{"compound": "rubidium iodate", "space_group": "R3m, #160", "method": "G0W0 with the Bethe-Salpeter equation (from r2SCAN)", "calculated optical band gap (G0W0-BSE) [eV]": 4.59, "energy of the lowest-lying direct excitonic state at the G₀W₀+BSE level [eV]": 4.59, "calculated exciton binding energy Eb accounted for in the optical band gap [eV]": 0.52, "measured": "band gap 4.0 eV (powder)"}